Calculated properties

HSE gives vulcanite CuTe (Pmmn) a mean atomic volume of 24 Å³ per atom. Measurements on it find a volume of 22.45 Å³/atom (diffraction).

GGA-PBE gives Na4VO4F (Cc) a net magnetic moment μ of 0.0 μB/atom.